{"formula": "orthorhombic Al4 P3 Sb1", "sg": "Amm2", "xc": "DFT-PBEsol", "mean atomic volume [Å^3/atom]": 22}
{"formula": "orthorhombic K2 Pt1 Se2", "sg": "Immm", "case": "+0.75% shear deformation between [100] and [010]", "xc": "DFT (LDA)", "calculated minimum vertical band gap [eV]": 1.367}
{"formula": "rhombohedral B1 Cl1 La2", "sg": "R-3m", "xc": "DFT-PBEsol", "direction-averaged ρλ [10⁻¹⁶ Ω m²]": 33.28, "in-plane ρλ product [10⁻¹⁶ Ω m²]": 29.16, "ρ × λ parallel to the c axis [10⁻¹⁶ Ω m²]": 46.39, "isotropic Poisson ratio (VRH)": 0.276, "polycrystalline longitudinal elastic wave velocity v_l [km/s]": 4.167, "polycrystalline shear wave velocity [km/s]": 2.320}
{"formula": "hexagonal Ag1 La2 Si3", "sg": "P-6m2", "xc": "MS1", "electronic density of states near the Fermi level (within about 0.2 eV) [states/eV per atom]": 0.511}
{"formula": "monoclinic C1 N2 Ti6 Zr3", "sg": "C2/m", "xc": "DFT (LDA)", "remark": "doubtful: it includes the strain energy of another functional's geometry", "enthalpy of mixing ΔH_mix from the Cmmm end members ZrTi2N and ZrTi2C [meV atom⁻¹]": -4.048}
{"formula": "La2LiCuSi2", "sg": "P-6m2", "xc": "DFT-PBEsol", "single-crystal elastic constant C33 [GPa]": 97.51, "single-crystal elastic constant C44 [GPa]": 50.39, "ħω_p (directional average) [eV]": 1.854, "in-plane Drude plasma frequency [eV]": 2.048, "direction-averaged ρλ [10⁻¹⁶ Ω m²]": 65.00, "in-plane ρλ product [10⁻¹⁶ Ω m²]": 56.81}
{"formula": "HgZnSn2Sb4", "sg": "I-4", "xc": "DFT-r2SCAN", "a [Å]": 6.428, "c lattice constant [Å]": 12.86, "mass density [g/cm3]": 6.193, "mean distance to the closest neighbouring atom [Å]": 2.722}
{"formula": "CdZn5Se2Te4", "sg": "P3m1", "xc": "MVS", "CBM effective mass [mₑ]": 0.22}
{"formula": "orthorhombic O4 Zn2 Zr1", "sg": "Pbam", "xc": "DFT-HSE06", "calculated minimum vertical band gap [eV]": 4.487}
{"formula": "monoclinic Hg1 Mg4 O6 Zn1", "sg": "C2/m", "xc": "DFT (LDA)", "CBM effective mass [mₑ]": 0.26}
{"formula": "monoclinic Cd3 Se2 Sn3 Te4", "sg": "C2/m", "xc": "MS-B86bl", "electronic density of states near the Fermi level (within about 0.4 eV) [states/eV per atom]": 0.205}
{"formula": "monoclinic Mg1 Pb1 S2", "sg": "C2/m", "xc": "rVV10", "remark": "doubtful: it relaxed to a cell whose proportions differ from the given one's by over 8%", "CBM effective mass [mₑ]": 0.32}
{"formula": "trigonal Ta5 W1", "sg": "P-3m1", "case": "under an applied pressure of 16 GPa", "xc": "DFT-r2SCAN", "remark": "without LO-TO splitting", "highest Γ-point phonon frequency [cm^-1]": 199}
{"formula": "rhombohedral sodium metagallate (NaGaO2)", "sg": "R-3m", "case": "biaxial ε_∥ = +1%, (0001) plane", "xc": "DFT-PBEsol", "mean atomic volume [Å^3/atom]": 10, "observed": "unstrained NaGaO2 (Pna21): volume = 13.12 Å³/atom (diffraction)"}
{"formula": "Ag2Ge2Si2As5P", "sg": "P1", "xc": "DFT-r2SCAN", "electronic density of states near the Fermi level (within about 0.4 eV) [states/eV per atom]": 0.153, "shear modulus (VRH average) [GPa]": 29.55, "Hill-averaged Young's modulus [GPa]": 77.72, "highest Gamma-point phonon wavenumber of the calculated cell [cm^-1]": 402.8, "enthalpy of mixing ΔH_mix from the Cm end members AgGeSiP3 and AgGeSiAs3 [meV atom⁻¹]": 6.230, "isotropic Poisson ratio (VRH)": 0.315}
{"formula": "rhombohedral mercuric fluorosilicate (HgSiF6)", "sg": "R-3", "xc": "DFT-r2SCAN", "CBM effective mass [mₑ]": 0.68}
{"formula": "orthorhombic As2 Ga3 In1 Sb2", "sg": "Amm2", "xc": "PET-OMAD-S (machine-learned potential)", "lowest zone-center optical phonon frequency (negative if imaginary) [cm^-1]": 40.56}
{"formula": "CaMg2Ag3", "sg": "P4/mmm", "xc": "HSE12", "single-crystal elastic constant C33 [GPa]": 70.88, "single-crystal elastic constant C44 [GPa]": 32.90, "isotropic Poisson ratio (VRH)": 0.316, "polycrystalline longitudinal elastic wave velocity v_l [km/s]": 3.831, "polycrystalline shear wave velocity [km/s]": 1.989, "θ_D from the mean sound velocity [K]": 240.4}
{"formula": "Cs2YSbTe4", "sg": "P2/m", "xc": "DFT-PBEsol", "remark": "without LO-TO splitting", "highest Γ-point phonon frequency [cm^-1]": 167}
{"formula": "half-Heusler NbIrSn", "xc": "optB88-vdW", "formation energy from the elements [eV/atom]": -0.5}
{"formula": "Cd2GeSe4", "sg": "I-42m", "case": "+0.8% biaxial strain in the (001) plane", "xc": "DFT-PBEsol", "lowest zone-center optical phonon frequency (negative if imaginary) [cm^-1]": 51.31, "orientationally averaged electronic relative permittivity ε_r,∞": 7.276, "orientationally averaged refractive index in the long-wavelength limit": 2.697}
{"formula": "La3Zn3SiGe2", "sg": "R32", "xc": "DFT-PBEsol", "calculated E_g [eV]": 0.0}
{"formula": "AlB2-type MnB2", "sg": "P6/mmm", "case": "+1.5% uniaxial strain along [1-100], other dimensions held", "xc": "EV93", "magnetization M [μB per atom]": 0.0, "observed": "unstrained MnB2 (P6/mmm): saturation moment per atom = 0.19 μB (per Mn atom, corrected for Mn3B4 impurity)"}
{"formula": "tetragonal As4 Be2 Ge1 Sn1", "sg": "I-4", "case": "+2% (001) biaxial strain, out-of-plane dimension fixed", "xc": "PET-OMat-S (machine-learned potential)", "strain energy [meV atom⁻¹]": 7.549, "average in-plane stress (tensile positive) [GPa]": 2.698}
{"formula": "cubic Ca1 Cu1 Ga1 La1", "sg": "F-43m", "xc": "RPA@r2SCAN", "formation energy from the elements [eV/atom]": -0.3}
{"formula": "Sr2PbS3", "sg": "P-3m1", "xc": "DFT-r2SCAN", "mean atomic volume [Å^3/atom]": 27}
{"formula": "La2CuPS5", "sg": "Ima2", "xc": "DFT-HSE06", "lowest zone-center optical phonon frequency (negative if imaginary) [cm^-1]": -52.85}
{"formula": "tetragonal Ge1 O4 Ti1", "sg": "I-4m2", "case": "-3% (001) biaxial strain, out-of-plane dimension fixed", "xc": "DFT-r2SCAN", "strain energy [meV atom⁻¹]": 34.77, "average in-plane stress (tensile positive) [GPa]": -17.68}
{"formula": "Na2In3Cl5", "sg": "C2/m", "xc": "BLYP", "formation energy from the elements [eV/atom]": -1.6}
{"formula": "tetragonal Pd3 Rh1 Sc4", "sg": "P4/mmm", "xc": "DFT-PBEsol", "mean atomic volume [Å^3/atom]": 17}
{"formula": "tetragonal Mg2 Sn1 Ti1", "sg": "P4/mmm", "xc": "DFT (LDA)", "electronic density of states near the Fermi level (within about 0.2 eV) [states/eV per atom]": 0.537, "mean magnitude of the group velocity on the Fermi surface [10⁵ m/s]": 4.172}
{"formula": "trigonal Pb1 Se1 Te1 Zn1", "sg": "P3m1", "xc": "DFT-r2SCAN", "formation energy from the elements [eV/atom]": -0.5}